crystal & symmetry & system & theory & result & measured \\
\hline
Zn2Al2Se5 & Cc & - & HSEsol & volume 23.3 Å³ per atom & - \\
Rb2SnTe4 & P-1 & - & r²SCAN+rVV10 & formation energy -0.68 eV per atom & - \\
LiTiPt$_{2}$(331) & Fm-3m, #225 & - & PBEsol & surface energy 1.65 J/m² & - \\
CaLa$_{3}$Sb$_{4}$S$_{12}$(10-1) & P1, #1 & - & r²SCAN & surface energy 0.18 J/m² & - \\
Ta2NiRh2Ir3 & P-4m2 & (112) surface, no spin & r²SCAN & surface energy 2.72 J/m² & - \\
BaSb$_{2}$As & C2, #5 & - & r²SCAN+rVV10 & density 5.87 g/cm³; energy above competing phases 3 meV/atom; cohesive energy 3.44 eV/atom; states at Fermi level 0.09 per eV per atom & - \\
Cu$_{4}$Ti$_{3}$O$_{8}$ & R-3m, #166 & - & r²SCAN & calculated band gap 0.95 eV & - \\
LaYCu$_{2}$O$_{2}$Se$_{2}$ & P4mm, #99 & - & r²SCAN & volume 17.3 Å³ per atom & - \\
LiHfPd & P4/nmm & - & r²SCAN & formation energy -0.40 eV per atom & - \\
alpha-GeS & - & - & r²SCAN & volume 21.6 Å³ per atom & volume 20.48 Å³/atom (diffraction) \\
Sb$_{2}$TeSe$_{3}$ & P1, #1 & - & r²SCAN+rVV10 & formation energy -0.18 eV per atom & - \\
CsCl-type ScRh(211) & - & - & r²SCAN & surface energy 1.97 J/m² & - \\
Ca$_{2}$MgTeO$_{6}$(10-1) & P-1, #2 & - & r²SCAN & ionization energy 5.45 eV & - \\
Ti$_{5}$In$_{2}$B$_{8}$ & P-6m2, #187 & - & r²SCAN & density 5.61 g/cm³; cohesive energy 6.09 eV/atom; states at Fermi level 0.312 per eV per atom & - \\
K$_{2}$Ag$_{8}$MnAl$_{5}$F$_{28}$ & P2, #3 & - & r²SCAN+rVV10 & calculated band gap 1.32 eV & - \\
BaTa$_{2}$O$_{6}$ & P6$_{3}$/mcm, #193 & - & r²SCAN & electronic permittivity by r2SCAN 3.70 & - \\